Computed values

- fluorite-type CoSi2 (space group Fm-3m): GGA-PBE (remark: without LO-TO splitting) highest Γ-point phonon frequency 332 cm⁻¹
- cubic perovskite SrTiO3: mBJ conduction-band effective mass 0.75 m_0 [experiment: electron mass = 1.5 mₑ (a cyclotron mass, at a low temperature, by quantum oscillations, on electron-doped single crystals)]
- Ni2SeTe (space group P-6m2): rSCAN calculated band gap 0.00 eV
- Pb3ZnSe4 (space group P3m1): revTPSS calculated Eg^dir 1.345 eV